Simulation summary

Q: What does r2SCAN+D4+SOC give for Rb2SrCdBi2 in P-4m2?
A: The V/N is 40.6 Å³/atom.

Q: What does PET-OMat-S+D3(BJ) (machine-learned potential) give for Be2Cd3SSe4 in I-4m2?
A: The V/N is 22.6 Å³/atom.

Q: What does r2SCAN+rVV10 give for NbWSe2Te2 in P3m1?
A: The V/N is 24.1 Å³/atom.

Task: estimate the PBEsol result for Nb5Ir in Cmmm (under an applied pressure of 4 GPa).
Answer: V/N 16.5 Å³/atom

Task: estimate the PBEsol result for Ba3Ga2O6 in I4/mmm (at 5 GPa).
Answer: V/N 14.6 Å³/atom

Task: estimate the PBEsol result for Pb3GeO8 in P2.
Answer: V/N 12.6 Å³/atom

Q: What does PBEsol give for Ge3AsO4F3 in R3?
A: The V/N is 17.3 Å³/atom.

Task: estimate the rVV10 result for FeRh4ZnCd2 in P4/mmm (remark: not the ground state).
Answer: V/N 15.5 Å³/atom

Q: What does PBEsol give for Zn2SSe in P3m1?
A: The V/N is 20.7 Å³/atom.

When CH7N7O4 (Pc) is measured, the volume is 9.59 Å³/atom (293 K, diffraction).
Task: estimate the PET-OMAD-S+D3(BJ) (machine-learned potential) result for CH7N7O4 in Pc.
Answer: V/N 8.9 Å³/atom

Q: What does PBEsol give for BaCu2S4 in I4_1/a (remark: doubtful: it relaxed to a cell whose proportions differ from the given one's by over 8%)?
A: The V/N is 22.4 Å³/atom.

Task: estimate the PBEsol result for Ac2SeTeF2 in P-3m1.
Answer: V/N 23.9 Å³/atom

Measurements on ZnTe (F-43m) find a volume of 28.22 Å³/atom (diffraction).
Task: estimate the r2SCAN result for rocksalt ZnTe.
Answer: V/N 23.5 Å³/atom

Q: What does AM05 give for Ca3LuNP2 in Immm?
A: The V/N is 21.2 Å³/atom.

Task: estimate the MACE-MPA-0+D3(BJ) (machine-learned potential) result for CsGdO2 in P6_3/mmc (+3% equibiaxial strain in (0001)).
Answer: V/N 19.7 Å³/atom

Task: estimate the PBEsol result for Mg2HgZnS4 in Cm.
Answer: V/N 22.3 Å³/atom

Task: estimate the r2SCAN+D3(BJ) result for 1T-NbS2 in P-3m1 (under an applied pressure of 2 GPa).
Answer: V/N 18.5 Å³/atom

Q: What does r2SCAN give for K2CaSnSe4 in P2/m?
A: The V/N is 28.8 Å³/atom.

Task: estimate the r2SCAN+D3(BJ) result for C4H6As10 in P2_1/c (under an applied pressure of 2 GPa).
Answer: V/N 15.3 Å³/atom

Task: estimate the rev-vdW-DF2 result for Hf2TiS4Se2 in Cm.
Answer: V/N 21.9 Å³/atom

Task: estimate the HSE06 result for Y4STe5 in C2/m.
Answer: V/N 33.0 Å³/atom

Q: What does r2SCAN give for VMo2SiN2 in P4mm?
A: The V/N is 11.3 Å³/atom.

Task: estimate the SevenNet-l3i5 (machine-learned potential) result for MgZnGa2Al2O8 in Imm2 (-1% equibiaxial strain in (001)).
Answer: V/N 10.2 Å³/atom

Q: What does PET-OMat-S (machine-learned potential) give for TaW2Mo5 in P42/mmc?
A: The V/N is 16.1 Å³/atom.

As measured, C3H5N3O4 (Cc) at ambient pressure has a volume of 9.47 Å³/atom (173 K, diffraction).
Q: What does r2SCAN+D3(BJ) give for C3H5N3O4 in Cc (at 3 GPa)?
A: The V/N is 8.1 Å³/atom.

Q: What does PBEsol give for RhCu7 in P-6m2 (under an applied pressure of 10 GPa)?
A: The V/N is 12.2 Å³/atom.

Task: estimate the LDA result for Mg3MnO4 in Pmmm (-1.6% biaxial strain in the (010) plane).
Answer: V/N 9.1 Å³/atom

Q: What does PBEsol give for BaPb2Te3 in P-3m1 (-1% biaxial strain in the (0001) plane)?
A: The V/N is 35.8 Å³/atom.

Task: estimate the MACE-MPA-0 (machine-learned potential) result for Hf3ZrO8 in P-4m2 (-1% equibiaxial strain in (110)).
Answer: V/N 11.2 Å³/atom

Task: estimate the PET-OMat-S (machine-learned potential) result for CoCu3Al6 in P3m1.
Answer: V/N 14.5 Å³/atom

Task: estimate the r2SCAN result for Ba2Au3Se2Te2 in I4/mmm.
Answer: V/N 32.9 Å³/atom

When CH6N4O4 (P21/c) at ambient pressure is measured, the volume is 9.09 Å³/atom (296 K, diffraction).
Q: What does HSE06+D3 give for CH6N4O4 in P2_1/c (under an applied pressure of 2 GPa)?
A: The V/N is 8.1 Å³/atom.